Compound, Symmetry, Case, Theory, Remark, Result, lab value
Sn₃S₅Se, P3m1, -, PBE, -, mean electron mass 0.36 m_e, -
Ga₄TeSeS₂, -, free-standing 2D crystal, r2SCAN, -, hole mass (harmonic mean over directions) 0.233 m_e, -
SrHgAsBr, Pmm2, -, PBEsol, -, density 6.274 g/cm³; mean distance to the nearest neighbour 2.812 Å; lattice constant a 4.678 Å; lattice constant b 5.899 Å; lattice constant c 4.249 Å; mean distance from the Hg site to its 2 nearest neighbours 2.562 Å, -
MgZnO₂, R3m, "(0001) biaxial strain, ε = +1.2%", PET-OMAD-S (machine-learned potential), -, "energy relative to the unstrained cell 2.511 meV/atom; mean in-plane stress, positive in tension 2.813 GPa", -
HfZr₃TiN₅, Cm, -, PBEsol, -, density of states within about 0.2 eV of the Fermi level 0.360 states/eV per atom, -
Ga₂ScAlO₆, R3, -, SevenNet-0 (machine-learned potential), -, elastic constant C44 72.67 GPa; Poisson's ratio (Hill average) 0.316; longitudinal speed of sound in a polycrystal 7.776 km/s; transverse speed of sound in a polycrystal 4.037 km/s; elastic Debye temperature 621.1 K, -
Ti4Hf4CN7, Amm2, -, PBEsol, -, energy of formation -1.78 eV/atom, -
PdAg, P-6m2, -, r2SCAN, -, volume 16.0 Å³/atom, -
InAgO, Cmme, at 9 GPa, PBEsol, -, volume 15.8 Å³/atom, -
GaVS2Se2, Pm, +1.2% shear strain between [001] and [010], LDA, -, net moment 0.00 μB/atom, -
KBiHf₂O₆, Pmm2, -, PBE, doubtful, hole mass (harmonic mean over directions) 1.701 m_e, -
MgZn₄O₅, Imm2, "uniaxial ε_[010] = +2.4%, ε⊥ = 0", PBEsol, doubtful, hole mass (harmonic mean over directions) 0.560 m_e, -
InGaAlP₃, Cm, -, LDA, -, calculated band gap 1.27 eV, -
cubic perovskite RbZnF3, Pm-3m, +0.5% biaxial strain in the (111) plane, GW (G0W0@PBE), -, calculated smallest direct gap 7.835 eV, -
ScBN₂, P-6m2, in the AlBN₂ lattice, LDA, -, calculated band gap 0.00 eV, -
Sr4CrMo2O12, P1, -, r2SCAN, -, net moment 0.10 μB/atom, -
WZ indium monophosphide, -, -, PBE, -, density 4.581 g/cm³; mean distance to the nearest neighbour 2.577 Å; lattice constant a 4.206 Å; lattice constant c 6.901 Å; mean distance from the P site to its 4 nearest neighbours 2.580 Å, "InP (P63mc): a = 4.142, c = 6.801 Å (nanostructure, X-ray diffraction); InP (zincblende, F-43m): density 4.783 g/cm³"
GeSiO₄, C222₁, +2% uniaxial deformation along [001], PBEsol, -, calculated smallest direct gap 4.165 eV, -
B1 rubidium fluoride, -, "(110) biaxial strain, ε = -3%", PBE+D4, -, mean electron mass 0.47 m_e, -
rock-salt niobium(IV) carbide, -, -, r2SCAN, -, volume 11.2 Å³/atom, volume 11.16 Å³/atom (diffraction)
Pb2P2S7, C2, +0.5% uniaxial strain along [001], PBEsol, -, volume 23.9 Å³/atom, -
ScInGaN₃, P3m1, "(10-10) biaxial strain, ε = -0.8%", PBEsol, doubtful, hole mass (harmonic mean over directions) 0.647 m_e, -
Sn₅Ge₃O₈, Imm2, "(001) biaxial strain, ε = +0.75%", r2SCAN+rVV10, -, lattice constant a 5.261 Å; lattice constant b 5.278 Å; lattice constant c 18.50 Å; density 6.073 g/cm³; mean distance to the nearest neighbour 2.114 Å; shortest distance from Ge to its first shell of neighbours 2.065 Å, -
Ag₃Sb, Pmmn, -, CHGNet 0.3.0 (machine-learned potential), -, volume 19.9 Å³/atom, volume 19.03 Å³/atom (diffraction)
rock-salt caesium chloride, Fm-3m, "(001) biaxial strain, ε = -1%", PBEsol+SOC, -, volume 40.1 Å³/atom, unstrained CsCl (Fm-3m): volume 43.24 Å³/atom (diffraction)
hexagonal cadmium(II) telluride, P6₃mc, -, Stillinger-Weber (force field), -, bulk modulus 43 GPa, CdTe (F-43m): bulk modulus 43.7 GPa
TiVO₄, I4₁md, -, r2SCAN, doubtful: it includes the strain energy of another functional's geometry, energy of formation -2.96 eV/atom, -
V₆Ni₇Ga₁₆, Fm-3m, -, PBE, -, "calculated gap between filled and empty bands at the mesh's k-points, which can be wider than the band gap (0 if under 0.1 eV) 0.00 eV", -
orthorhombic ZnSiN2, Pna21, -, PBE, -, calculated smallest direct gap 3.834 eV, -
TiZn, P-6m2, -, r2SCAN, doubtful: it includes the strain energy of another functional's geometry, energy relative to the CsCl type structure 230.3 meV/atom, -
BaTaSbO₆, F-43m, in the SrTaSbO₆ lattice, PBEsol, without LO-TO splitting, top optical phonon 925 cm-1, -
Ta2NbPS10, Pmm2, at 0.5 GPa, PBEsol, -, calculated band gap 0.00 eV, -